DFT results

Within RPBE, Cl1 N1 Zr2 (P$\bar{6}$m2, no. 187) (+1.2% (0001) biaxial strain) is found to have a calculated band gap of 0.00 eV.
Cs1 Nb1 O6 W1 (Imma, no. 74) (+4.5% (100) biaxial strain) was studied in DFT (r2SCAN), where its calculated band gap equals 2.93 eV. In experiments on unstrained Cs1 Nb1 O6 W1 (alloy, Fd-3m), the band gap is 3.5 eV (diffuse reflectance).
Within DFT (PBE), cubic BP is found to have a calculated band gap of 1.26 eV. Experimentally, it has a band gap of 2.0 eV (298 K).
Within PBE+D3(BJ), Ir1 Se2 (P$\bar{3}$m1, no. 164) (+2.4% (0001) biaxial strain) is found to have a calculated band gap of 0.00 eV. As measured, unstrained Ir1 Se2 (Pnma) has an optical gap of 1.0 eV (300 K, direct, approximate).
A free-standing 2D crystal of Se6 Sn2 Ti1 (ε = +3% along the shortest lattice translation, zero transverse strain) was studied in LAK, where its calculated band gap equals 0.59 eV.
A free-standing 2D crystal of Bi1 Sb1 Te3 was studied in DFT (PBE), where its calculated band gap equals 0.80 eV.
A free-standing 2D crystal of Ge1 Sb4 Sn1 Te8 was studied in DFT (PBE), where its calculated band gap equals 0.52 eV.
Within DFT (PBEsol), Al3 C5 Hf3 (P6$_3$/mmc, no. 194) is found to have a calculated band gap of 0.00 eV.
Within hybrid DFT (HSE06), La2 O6 W1 (R$\bar{3}$, no. 148) is found to have a calculated band gap of 4.29 eV.
Si2 Sn1 (Imma, no. 74) (at a pressure of 3 GPa) was studied in DFT (r2SCAN), where its calculated band gap equals 0.00 eV.
A free-standing 2D crystal of Ge1 O2 Sn1 was studied in rev-vdW-DF2, where its calculated band gap equals 1.78 eV.
Within DFT (LDA), Hf1 O8 Ti3 (P2, no. 3) (+2% [001] uniaxial strain, lateral dimensions fixed) is found to have a calculated band gap of 2.53 eV.